{"formula": "In4Al2N3As3", "sg": "P3m1", "xc": "r2SCAN+D4", "electronic density of states near the Fermi level (within about 0.4 eV) [states/eV per atom]": 0.100}
{"formula": "BaCuMnSe3", "sg": "P21/m", "xc": "r²SCAN", "electronic density of states near the Fermi level (within about 0.4 eV) [states/eV per atom]": 0.352, "spin polarization P close to the Fermi level [%]": 87.08, "max. atomic spin moment ms [μB]": 3.859}
{"formula": "orthorhombic Ca₃SiO", "sg": "Imma, No. 74", "case": "+2% uniaxial strain along [100]", "xc": "HSEsol", "calculated smallest valence-to-conduction band gap at the same k-point [eV]": 0.488, "experiment": "unstrained Ca3SiO (Imma): band gap = 0.87 eV (powder, diffuse reflectance)"}
{"formula": "triclinic Ag₂Zn₂AlGaSe₆", "sg": "P1, No. 1", "xc": "HSE06", "calculated smallest valence-to-conduction band gap at the same k-point [eV]": 1.373, "G_VRH [GPa]": 22.43, "VRH-averaged elastic modulus E [GPa]": 59.50, "νH": 0.326, "polycrystalline longitudinal sound velocity [km/s]": 4.088, "isotropic aggregate VS [km/s]": 2.077}
{"formula": "trigonal Ta₂MoSi₂C₅", "sg": "P3m1, No. 156", "case": "P3m1 order with 21% unlike pairs", "xc": "HSE06", "remark": "doubtful: it includes the strain energy of another functional's geometry", "E_rel (reference: P3m1 ordering, 43% unlike pairs) [meV atom⁻¹]": -29.93}
{"formula": "monoclinic MgZnMo₂O₈", "sg": "P2, No. 3", "xc": "HSE06@PBE", "calculated band-gap energy [eV]": 4.21}
{"formula": "ScSbSe3", "case": "sheet, +0.8% biaxial strain in its plane", "xc": "HSE06", "remark": "doubtful", "electron affinity (EA) [eV]": 5.05}
{"formula": "MnAs2Se2", "sg": "P-3m1", "xc": "vdW-DF-cx", "electronic density of states near the Fermi level (within about 0.2 eV) [states/eV per atom]": 0.481, "max. atomic spin moment ms [μB]": 2.513}